K2NaGaAs2 (C2/c), Hg substituting for Ga, 1 in 4
functional: MACE-MPA-0+D3(BJ) (machine-learned potential)
energy of substitution: 1.11 eV

SnSiO4 (Cmmm, #65)
functional: PBEsol
V/N: 9.9 A^3/atom

NiCuAl (I4mm, #107), (110) slab, 12.3 Å thin film
functional: PBEsol
calculated band gap Eg: 0.00 eV

NaCl-type lutetium monobismuthide, (001) slab, 15.3 Å thin film
functional: LDA
workfunction: 4.25 eV

SiS2 (silicon(IV) sulfide), (110) thin film, ~10 Å thick
functional: LDA
ionization potential (IP): 6.55 eV

rutile stannic oxide, (100) slab, 4.8 Å thin film
functional: PW91
electron affinity χ: 6.36 eV
lab value: SnO2 (P42/mnm): electron affinity 4.8 eV

ZrAsBr (P3m1, #156), 2D sheet, number of layers: 2
functional: optB88-vdW
remark: doubtful
electron affinity χ: 3.85 eV

VO2 (vanadium(IV) oxide), (100) thin film, ~9 Å thick
functional: PBE
near-Fermi-level density of states (DOS, window half-width ≈ 0.2 eV): 0.372 states/eV per atom
spin polarisation near the Fermi level: 99.49 %
largest single-site spin moment (m_max): 1.584 Bohr magnetons

LuNbSe4 (P-6m2, #187), -1% biaxial strain in the (0001) plane
functional: PBE+D3(BJ)
cell parameter a: 3.492 angstrom
c-axis length: 13.04 angstrom

AgCuAl2 (P-6m2), (11-20) surface, 8.5 Å film
functional: SevenNet-0 (machine-learned potential)
E_surf: 0.79 J m-2

α-cristobalite silicon dioxide (P41212, #92)
functional: LDA
formation energy: -3.14 eV per atom
lab value: formation enthalpy -909.5 kJ/mol (α-cristobalite, 298 K)

W2Mo5 (C2/m), (100) surface, 9.4 Å film
functional: LDA
near-Fermi-level density of states (DOS, window half-width ≈ 0.2 eV): 0.920 states/eV per atom

Cu3NiAl4 (Im-3m, #229)
functional: MACE-MPA-0 (machine-learned potential)
compression modulus: 138 GPa

CsScCl3 (P63/mmc, #194), neutral Cl vacancy defect, 30-atom supercell, elemental reference states
functional: PET-OMAD-S (machine-learned potential)
formation energy: 4.36 eV

TiO2-II (Pbcn)
functional: PET-OMat-S+D3(BJ) (machine-learned potential)
V/N: 10.3 A^3/atom
lab value: TiO2 (P42/mnm): volume 10.41 Å³/atom (diffraction)

SnPbGe6Te8 (Cm)
functional: PET-OMat-S (machine-learned potential)
formation energy: -0.16 eV per atom